Simulation summary

| Compound | Space group | Case | Method | Remark | Result | measured |
|---|---|---|---|---|---|---|
| Ge$_2$Si$_2$V$_3$Zr | Pm, No. 6 | - | GGA-PBE | - | DOS near E$_F$ (about ±0.2 eV) 0.842 states/eV per atom | - |
| CoFeLi$_2$P$_2$ | P$\bar{4}$m2, No. 115 | +0.5% isotropic strain within the (001) plane | GGA-PBE | doubtful: the average over energy may be far from the value at the Fermi level itself, and can even change the other way | DOS near E$_F$ (about ±0.2 eV) 0.239 states/eV per atom | - |
| Fe3Pd2 | I4/mmm | - | GGA-PBEsol | doubtful | DOS near E$_F$ (about ±0.2 eV) 0.769 states/eV per atom; spin polarization around the Fermi energy -61.93 %; largest single-site spin moment (m$_{max}$) 2.881 Bohr magnetons | - |
| GePd$_6$Si$_2$ | P$\bar{6}$, No. 174 | uniaxial [0001] strain of +2%, laterally clamped | SCAN | doubtful: the k-mesh, or the interpolation on it, may be too coarse | DOS near E$_F$ (about ±0.2 eV) 0.204 states/eV per atom | - |
| O$_2$V | - | 2D sheet, lattice parameters set to WO$_2$ values | GGA-PBE | - | DOS near E$_F$ (about ±0.2 eV) 0.491 states/eV per atom; spin polarization around the Fermi energy -63.31 %; largest single-site spin moment (m$_{max}$) 0.605 Bohr magnetons | - |
| β-AlCo | - | - | LDA | - | DOS near E$_F$ (about ±0.2 eV) 0.394 states/eV per atom; mean Fermi velocity ⟨v$_F$⟩ 3.389 10⁵ m/s; arithmetic mean of the Voigt and Reuss shear moduli 126.3 GPa; Hill-averaged Young's modulus 315.0 GPa; single-crystal elastic constant C11 323.9 GPa; single-crystal elastic constant C12 149.2 GPa | Young's modulus 294 GPa (B2) |
| FeNi$_5$ | P$\bar{3}$m1, No. 164 | - | r²SCAN | - | DOS near E$_F$ (about ±0.2 eV) 1.160 states/eV per atom; spin polarization around the Fermi energy -75.73 %; largest single-site spin moment (m$_{max}$) 3.056 Bohr magnetons | - |
| Al$_3$Nb | Cmmm, No. 65 | - | GGA-PBEsol | - | DOS near E$_F$ (about ±0.2 eV) 0.515 states/eV per atom; mean Fermi velocity ⟨v$_F$⟩ 5.220 10⁵ m/s | - |
| GaInSb$_2$ | C2/m, No. 12 | - | r²SCAN | - | DOS near E$_F$ (about ±0.2 eV) 0.363 states/eV per atom; mean Fermi velocity ⟨v$_F$⟩ 10.61 10⁵ m/s | - |
| HgP$_2$Ru | R3m, No. 160 | - | GGA-PBE | - | DOS near E$_F$ (about ±0.2 eV) 0.793 states/eV per atom; mean Fermi velocity ⟨v$_F$⟩ 3.728 10⁵ m/s | - |
| Ni$_3$PdSi$_4$ | Pm, No. 6 | -1.5% isotropic strain within the (001) plane | GGA-PBEsol | - | DOS near E$_F$ (about ±0.2 eV) 0.278 states/eV per atom; elastic strain energy 5.666 meV per atom; average in-plane stress (tensile positive) -4.759 GPa | - |
| Al$_2$EuSi$_2$ | P$\bar{3}$m1, No. 164 | lattice parameters set to CaAl$_2$Si$_2$ values | r2SCAN+rVV10 | doubtful | DOS near E$_F$ (about ±0.2 eV) 0.509 states/eV per atom; spin polarization around the Fermi energy 76.42 % | - |
| BiIn | Immm, No. 71 | uniaxial strain ε = +0.5% along [100] | GGA-PBE | - | DOS near E$_F$ (about ±0.2 eV) 0.438 states/eV per atom; mean Fermi velocity ⟨v$_F$⟩ 11.52 10⁵ m/s | - |
| CaSr | Pmma, No. 51 | - | r²SCAN | - | DOS near E$_F$ (about ±0.2 eV) 1.170 states/eV per atom; mean Fermi velocity ⟨v$_F$⟩ 2.871 10⁵ m/s; arithmetic mean of the Voigt and Reuss shear moduli 7.10 GPa; Hill-averaged Young's modulus 18.27 GPa; ν$_H$ 0.286; speed of sound (longitudinal, polycrystalline) 3.338 km/s | - |
| Fe$_5$Ni$_3$Pt$_2$ | P4/mmm, No. 123 | -1% isotropic strain within the (001) plane | GGA-PBEsol | - | DOS near E$_F$ (about ±0.2 eV) 0.695 states/eV per atom; spin polarization around the Fermi energy -43.45 %; largest single-site spin moment (m$_{max}$) 2.679 Bohr magnetons; elastic strain energy 2.492 meV per atom; average in-plane stress (tensile positive) -3.375 GPa | - |
| hcp Al | P6$_3$/mmc, No. 194 | - | GGA-PBE | - | DOS near E$_F$ (about ±0.2 eV) 0.413 states/eV per atom; mean Fermi velocity ⟨v$_F$⟩ 15.13 10⁵ m/s; arithmetic mean of the Voigt and Reuss shear moduli 20.64 GPa; Hill-averaged Young's modulus 56.75 GPa; single-crystal elastic constant C11 114.9 GPa; single-crystal elastic constant C12 59.23 GPa | Al (Fm-3m): Young's modulus 70 GPa (bulk); Al (fcc, Fm-3m): shear modulus 26 GPa |
| Nb$_3$Se$_6$Ta | Pm, No. 6 | - | GGA-PBE | - | DOS near E$_F$ (about ±0.2 eV) 0.486 states/eV per atom | - |
| FeRhPd2 | Fm-3m | on the lattice of FeCoPd2 | rSCAN | - | DOS near E$_F$ (about ±0.2 eV) 1.132 states/eV per atom; mean Fermi velocity ⟨v$_F$⟩ 2.946 10⁵ m/s; spin polarization around the Fermi energy -12.37 %; largest single-site spin moment (m$_{max}$) 3.356 Bohr magnetons | - |
| body-centered cubic Mo | - | - | GGA-PBEsol | - | DOS near E$_F$ (about ±0.2 eV) 0.625 states/eV per atom; mean Fermi velocity ⟨v$_F$⟩ 7.927 10⁵ m/s | - |
| NbO$_4$W | P$\bar{6}$m2, No. 187 | -3% isotropic strain within the (0001) plane | r2SCAN+D3(BJ) | - | DOS near E$_F$ (about ±0.2 eV) 0.423 states/eV per atom | - |
| LiLaBi2 | P4/nmm | -1.5% uniaxial strain along [110] | r²SCAN | doubtful | DOS near E$_F$ (about ±0.2 eV) 0.157 states/eV per atom; elastic strain energy 2.069 meV per atom | - |
| Bi<sub>2</sub>RuAlO<sub>6</sub> | C2/m | - | GGA-PBEsol | - | DOS near E$_F$ (about ±0.2 eV) 0.335 states/eV per atom; spin polarization around the Fermi energy -21.29 % | - |
| fcc Pd | - | - | r²SCAN | - | DOS near E$_F$ (about ±0.2 eV) 2.072 states/eV per atom; mean Fermi velocity ⟨v$_F$⟩ 2.920 10⁵ m/s; arithmetic mean of the Voigt and Reuss shear moduli 42.24 GPa; Hill-averaged Young's modulus 117.9 GPa; single-crystal elastic constant C11 218.0 GPa; single-crystal elastic constant C12 173.2 GPa | shear modulus 50 GPa, Young's modulus 123 GPa (polycrystal, 293 K), C11 227.1 GPa (single crystal, 300 K), C12 176.1 GPa (fcc, 0 K) |
| NbP$_2$Ta | Pmm2, No. 25 | - | GGA-PBE | doubtful | DOS near E$_F$ (about ±0.2 eV) 0.098 states/eV per atom | - |